| formula | symmetry | system | observed | theory | remark | result |
|---|---|---|---|---|---|---|
| Ta2O5 | Pmm2 | +1% biaxial strain in the (001) plane | Ta2O5 (phase not stated): band gap = 4.0 eV (n-type) | PBE0@PBE | - | theoretical band gap Eg 4.39 eV |
| PrFe2GaPb | I4mm, #107 | - | - | LDA | not the ground state; 4f moments left out | net magnetization 0.64 μB per atom |
| Ni3Cu4 | I4/mmm, #139 | at 8 GPa | - | GGA-PBEsol | - | mean atomic volume 10.5 Å³/atom |
| ordered MgS0.5Te0.5 | P3m1, #156 | - | - | PET-OMat-S (machine-learned potential) | - | ΔEf -1.09 eV atom⁻¹ |
| TaNbC2 | Pmm2 | - | - | GGA-PBEsol | - | density 10.90 g/cc; mean nearest-neighbour (NN) spacing 2.253 angstrom; lattice parameter a 2.858 angstrom; unit-cell edge length b 3.028 angstrom; cell length c 5.242 angstrom; average nearest-neighbor distance at the 6-coordinate C site 2.258 angstrom |
| MoVTe4 | P-6m2, #187 | +1.5% biaxial strain in the (0001) plane | - | GGA-PBE | - | near-Fermi-level density of states (DOS, window half-width ≈ 0.2 eV) 0.265 states/eV per atom; spin polarisation near the Fermi level -41.13 %; maximum site-projected spin moment 0.850 Bohr magnetons |
| LiNiAl2 | Fm-3m, #225 | - | - | LDA | - | near-Fermi-level density of states (DOS, window half-width ≈ 0.2 eV) 0.248 states/eV per atom; mean Fermi velocity ⟨vF⟩ 9.397 10⁵ m/s |
| MoSiC2 | P3m1, #156 | - | - | PET-OMat-S (machine-learned potential) | without LO-TO splitting | maximum zone-center phonon frequency (no LO-TO splitting) 778 cm^-1 |
| SbAsP2 | P1, #1 | +2.25% shear strain between [010] and [100] | - | MACE-MPA-0+D3(BJ) (machine-learned potential) | - | lowest Γ-point phonon frequency excluding acoustic modes (imaginary reported as negative) 78.02 cm^-1 |
| Pb2NiWO6 | Fm-3m, #225 | +2% uniaxial strain along [001] | - | r²SCAN | - | net magnetization 0.20 μB per atom |
| VTa2NbO8 | Pmmm | - | - | GGA-PBEsol | - | net magnetization 0.20 μB per atom |
| ordered Sn0.75Si0.25C | P-43m, #215 | +2.4% biaxial strain in the (001) plane | - | PET-OMat-S (machine-learned potential) | - | energy relative to the unstrained structure 12.81 meV per atom; mean biaxial stress (tension positive) 5.643 GPa |
| MnNiZn2Te4 | Pmm2, #25 | +2% biaxial strain in the (001) plane | - | GGA-PBEsol | doubtful | maximum site-projected spin moment 3.943 Bohr magnetons |
| TiSi2 | Fm-3m, #225 | - | TiSi2 (Fddd): volume = 14.14 Å³/atom (diffraction) | GGA-PBE | - | mean atomic volume 17.8 Å³/atom |
| ordered MoSe0.5Te1.5 | Pm, #6 | - | - | r2SCAN+D3(BJ) | - | mean atomic volume 24.4 Å³/atom |
| Zr2CSi | R-3m | - | - | GGA-PBEsol | - | near-Fermi-level density of states (DOS, window half-width ≈ 0.2 eV) 0.339 states/eV per atom; mean Fermi velocity ⟨vF⟩ 5.771 10⁵ m/s |